Simulation summary

| Crystal | Space group | Case | Functional | Theoretical energy gap [eV] | observed |
|---|---|---|---|---|---|
| orthorhombic Ag2GeS2Se | Cmc21 | - | B1WC | 1.5 | - |
| hexagonal LaCo3B2 | P6/mmm | - | PBEsol+DMFT | 0.0 | - |
| rhombohedral Ag4CaP2 | R-3m | - | r²SCAN+D3(BJ) | 0.0 | - |
| tetragonal ordered Hf0.5Zr2.5Rh2Cu | I4mm | - | DFT (PBEsol) | 0.0 | - |
| tetragonal LaTiAlGe2 | I-4m2 | - | DFT-LDA | 0.0 | - |
| hexagonal molybdenum monophosphide | P-6m2 | +2.4% [1-100] uniaxial strain, lateral dimensions fixed | hybrid DFT (HSE06) | 0.0 | unstrained MoP (P-6m2): band gap 0 eV (a metal, no gap) |
| orthorhombic BaCoO2 | Cmcm | - | r²SCAN+rVV10 | 0.2 | - |
| rhombohedral LiLuC2O6 | R-3 | - | DFT-LDA | 4.3 | - |
| orthorhombic barium fluorozirconate | Cmme | +3% (001) biaxial strain | evGW@r²SCAN | 11.7 | - |
| orthorhombic ordered Rb0.5Li0.5Br | Immm | +1.5% [100] uniaxial strain, lateral dimensions fixed | DD-r²SCANH | 7.3 | - |
| LuScO2S | P4mm | on the lattice of LaScO2S | DFT (PBEsol) | 2.9 | - |
| triclinic CsGeSe3 | P-1 | in the CsSnSe3 lattice | rSCAN | 1.3 | - |
| orthorhombic Ti2WPd | Immm | - | r²SCAN+rVV10 | 0.0 | - |
| trigonal ordered TiS0.4Se1.2Te0.4 | P3m1 | -1% (0001) biaxial strain | hybrid DFT (HSE06) | 0.0 | - |
| SrAgZnGa | R3m | on the lattice of SrPdZnGa | HISS | 0.0 | - |
| cubic tellurium(VI) fluoride | Im-3m | under an applied pressure of 8 GPa | HSE06+D3 | 7.5 | - |
| cubic Ti5Rh3 | Im-3m | - | hybrid DFT (HSE06) | 0.0 | - |
| CsCl-type RhIn | Pm-3m | -3% biaxial strain in the (001) plane | hybrid DFT (HSE06) | 0.0 | - |
| orthorhombic Pd2SO | Fmmm | - | DFT-LDA | 0.0 | - |
| cubic CaSiO3 perovskite | Pm-3m | - | DD-RSH-CAM | 7.7 | - |
| 1T-titanium(IV) telluride | - | strained +1.5% in shear between [1-100] and [11-20] | HSE06+D3(BJ) | 0.0 | unstrained TiTe2 (P-3m1): band gap 0 eV (metallic, no gap) |
| Ba2Sr2Pd | P4/mmm | - | DFT (PBEsol) | 0.0 | - |
| rhombohedral BeCd3S2Se2 | R3m | in the BeZn3S2Se2 lattice | r²SCAN+rVV10 | 1.9 | - |
| orthorhombic ZrPd2Hg | Fmmm | - | LDA (VWN) | 0.0 | - |
| Sr2ZrNbO6 | Pm | on the lattice of Sr2ZrTiO6 | hybrid DFT (HSE06) | 0.0 | - |
| cubic SrLaAuGa | F-43m | - | hybrid DFT (HSE06) | 0.0 | - |
| SbAlPAs | R3m | - | hybrid DFT (HSE06) | 0.0 | - |
| monoclinic Ag2P2O7 | C2/m | strained +1.12% in shear between [001] and [010] | hybrid DFT (HSE06) | 0.5 | - |
| monoclinic PdSnS4 | C2/m | - | HISS+SOC | 1.4 | - |
| orthorhombic ordered Hg0.75Mg0.25S0.5Se0.5 | Cmm2 | - | rSCAN | 0.5 | - |
| Rb5AuI4 | I4/mmm | on the lattice of Cs5AuI4 | HISS | 3.5 | - |
| hexagonal Y4SnN2S | P-6m2 | - | hybrid DFT (HSE06) | 0.0 | - |